Calculated properties

silicon carbide in Imm2, #44; GGA-PBEsol (remark: doubtful); electronic density of states near the Fermi level (within about 0.2 eV) 0.233 states/eV per atom
cubic SrTiO3 in Pm-3m, +3% biaxial strain in the (001) plane; GW (G0W0@LDA); computed electronic band gap 3.16 eV; vs experiment: unstrained SrTiO3 (Pm-3m): band gap 3.2 eV (powder, photoelectrochemical photocurrent spectrum)
HfSnO4 in P-42_1m, #113; GGA-PBEsol; cell volume per atom 12.3 Å^3/atom
CsRbSnF6 in P-3m1, #164, ordering with P-3m1 symmetry, 100% of pairs unlike; DFT-LDA (remark: doubtful); highest phonon frequency at q = 0 for the cell used in the calculation 542.0 1/cm